First-principles data

Formula, Symmetry, Case, Functional, Cell volume per atom [Å³ per atom], lab value
tetragonal PdRuRaSb2, P4/nmm, -, r²SCAN, 26.3, -
orthorhombic Co2Rb3O5, Cmc2_1, -, r2SCAN+U, 18.6, -
tetragonal RhLi7, P4/mmm, -, r²SCAN, 16.5, -
rhombohedral Au3KS2, R-3m, -, HSEsol, 32.5, -
tetragonal Os3RuTi2Ge2, P4/nmm, -, r²SCAN, 14.0, -
rhombohedral MoCsI4, R3m, -, r2SCAN+rVV10, 42.4, -
rhombohedral Ag3TeBr, R3, -, r2SCAN+rVV10, 24.7, -
trigonal Sc2LiI6, P-31m, -, r2SCAN+rVV10, 34.6, -
monoclinic CoCa4O5, C2/m, -, r2SCAN+U+rVV10, 12.8, -
hexagonal barium peroxide, P6_3/mmc, -, r²SCAN, 19.8, BaO2 (I4/mmm): volume 16.33 Å³/atom (diffraction)
monoclinic MoLa2N4, P2_1, -, r2SCAN+rVV10, 16.9, -
K2RuNbO6, Fm-3m, -, r²SCAN, 12.2, -
hexagonal MnNaGe, P6_3/mmc, -, r²SCAN, 18.4, -
cubic SnCdMg, F-43m, -, r2SCANh, 25.8, -
cubic silicon tetrafluoride, I-43m, -, r2SCAN+D4, 14.8, volume 15.83 Å³/atom (diffraction)
cubic PdLuTe, F-43m, -, r²SCAN, 23.6, -
Co3FeO4, P21, -, r2SCAN+U, 12.1, -
orthorhombic AlMgY, Imma, -, PBE, 22.8, -
monoclinic Mo4Li3O8, C2, -, r2SCAN+U, 11.1, -
monoclinic Cr4Na3O8, C2/m, -, r²SCAN, 10.7, -
monoclinic NbTm2TbO7, Cm, -, PBE, 13.3, -
hexagonal Sn3Pt2Sc3, P6_3/mcm, -, r²SCAN, 20.3, -
monoclinic FeMnLa2O6, P2_1/c, -, r²SCAN, 12.1, -
tetragonal ordered Cs0.5Li0.5Cl, I-4m2, -, r2SCAN+rVV10, 27.0, -
brownmillerite GaCoSr2O5, Ima2, -, r²SCAN, 13.1, -
TaBe3, R-3m, -, PBE, 10.4, -
monoclinic AcCsI4, P2/c, -, PBE, 61.4, -
orthorhombic CoTiB, Pmma, spin-paired calculation, r²SCAN, 10.1, -
triclinic Mn4CaO8, P-1, -, r2SCAN+U, 13.0, -
orthorhombic TiRaO3, Cmcm, -, r2SCANh, 18.7, -
chalcopyrite silver indium sulfide, -, -, HSE06, 24.8, volume 24.16 Å³/atom (diffraction)
U7B2C7, Cmmm, -, r²SCAN, 14.2, -